Simulation summary

PBEsol predicts that CsRb2Au3As2 [C2/m, no. 12] has an absorption edge at α = 10 μm⁻¹ of 1.748 eV, a reflectance (589 nm) of 41.12 %, a refractive index at 589 nm of 3.956, an Im(ñ) at 589 nm of 1.520, a refractive index at 193 nm of 1.328 and an Im(ñ) at 193 nm of 1.262.
r2SCAN gives a neutral Cu-on-Te antisite (next to 2 Co and 2 Cu) in Co3Cu3Te8 [R-3m] (28-atom cell) an average nearest-neighbor outward relaxation at the defect site of -0.013 angstrom and a largest displacement of a host atom of 0.105 angstrom.
LDA gives Mg2ZnO3(110) [Cmc2_1, no. 36] (9.8 Å film) a calculated minimum direct band gap of 2.609 eV.
SG4 gives a neutral Ga-on-Al antisite defect (next to 2 As and 2 P) in GaAl4P2As3 [I-4m2, no. 119] (50-atom cell, from the pure elements) (remark: doubtful: it includes the strain energy of another functional's geometry) a ΔE_f of 0.23 eV.
optB88-vdW gives neutral interstitial N in Ta5V5Si6 [Amm2, no. 38] (32-atom cell) a density of states N(E) averaged over approximately E_F ± 0.4 eV of 0.633 states/eV per atom.
HSE06 gives a neutral vacancy on the Mn sublattice in MnAu2Al [P4/mmm, no. 123] (32-atom cell) (remark: not the ground state) a density of states N(E) averaged over approximately E_F ± 0.4 eV of 0.300 states/eV per atom, a degree of spin polarisation around E_F of -21.14 %, a total magnetization of the cell of 31.14 μ_B and a largest local spin magnetic moment μ_spin of 4.484 μ_B.
PBEsol gives a neutral Sb-on-In antisite defect (site 1 of 3) in ordered InAs0.4Sb0.6 [C2/m, no. 12] (30-atom cell) a density of states N(E) averaged over approximately E_F ± 0.4 eV of 0.501 states/eV per atom.
PBEsol predicts that TiPdZn2(110) [F-43m, no. 216] (10.8 Å film) has a density of states N(E) averaged over approximately E_F ± 0.2 eV of 0.627 states/eV per atom.
When undoped InN (P63mc) is measured, the band gap is 0.7 eV (approximate). HSE06 predicts that a P substitutional on In in wurtzite indium nitride [P6_3mc, no. 186] (1 in 24) has a calculated largest E_g near the Fermi energy of 0.542 eV and a calculated energy gap between occupied and unoccupied states of 0.000 eV.
r2SCAN+SOC predicts that a Zr substitutional on Nb (4-fold site) in Nb3S [C2, no. 5] (1 in 24) (remark: doubtful: it includes the strain energy of another functional's geometry) has a substitution energy E_sub of -0.46 eV.
r2SCAN gives Zr substituting for In (6-fold site) in In3S4 [I41/amd] (1 in 12) a density of states N(E) averaged over approximately E_F ± 0.4 eV of 0.382 states/eV per atom.
Experiment gives WCo3 (P63/mmc) a = 5.12, c = 4.116 Å (quoted from experiment). PBEsol gives χ-WCo3 a lattice constant a of 5.046 angstrom and a c-axis lattice parameter of 4.044 angstrom.